In experiments on Bi2Te3 (R-3m), the volume is 33.87 Å³/atom (diffraction). We ran r²SCAN0 on rhombohedral Bi2Te3 (R-3m) and found that its cell volume per atom is 36.1 A^3/atom.
When YF3 (Pnma) is measured, the volume is 11.96 Å³/atom (diffraction). When β-yttrium fluoride is calculated with GGA-PBE, the cell volume per atom is 13.0 A^3/atom.
We ran vdW-DF-cx on Heusler Ru2MnGa (Fm-3m) and found that its cell volume per atom is 13.0 A^3/atom.
Experimentally, CdS (P63mc) has a volume of 25.12 Å³/atom (diffraction). When wurtzite cadmium sulfide is calculated with r²SCANh, the cell volume per atom is 25.3 A^3/atom.
In experiments on KMnF3 (Pm-3m), the volume is 14.65 Å³/atom (293 K, diffraction). When cubic perovskite KMnF3 (Pm-3m) is calculated with BEEF-vdW, the cell volume per atom is 15.9 A^3/atom.
When CrB-type yttrium monosilicide is calculated with LAK, the cell volume per atom is 22.0 A^3/atom.
When Heusler Pd2HfIn is calculated with GGA-PBE, the cell volume per atom is 17.9 A^3/atom.
As measured, Rb2Zn3(SeO3)4 (P21/c) has a volume of 17.32 Å³/atom (293 K, diffraction). We ran r²SCAN+rVV10 on monoclinic Rb2Zn3(SeO3)4 (P2_1/c) and found that its cell volume per atom is 16.9 A^3/atom.
We ran GGA-PBEsol on cubic PtCu3 (Pm-3m) and found that its cell volume per atom is 12.3 A^3/atom.
Measurements on MnO (Fm-3m) find a volume of 11.02 Å³/atom (diffraction). We ran B3LYP on rock-salt MnO (Fm-3m) and found that its cell volume per atom is 11.1 A^3/atom.
In the lab, Ru (P63/mmc) shows a volume of 13.57 Å³/atom (diffraction). When hcp Ru (P63/mmc) is calculated with optB86b-vdW, the cell volume per atom is 13.6 A^3/atom.
In experiments on AuCl3 (P21/c), the volume is 26.81 Å³/atom (diffraction). We ran LAK on monoclinic gold(III) chloride (P2_1/c) and found that its cell volume per atom is 26.9 A^3/atom.
Experiment gives ZrAl3 (I4/mmm) a volume of 17.26 Å³/atom (diffraction). We ran OFR2 on D023 zirconium trialuminide and found that its cell volume per atom is 17.1 A^3/atom.
When B20 PtAl (P2_13) is calculated with B3LYP, the cell volume per atom is 15.0 A^3/atom.
When CdI2-type titanium dichloride is calculated with MACE-MPA-0 (a learned potential that was trained on PBE), at its own relaxed structure and not DFT's, the cell volume per atom is 22.2 A^3/atom.
When Heusler Ni2ZrAl is calculated with LAK, the cell volume per atom is 14.7 A^3/atom.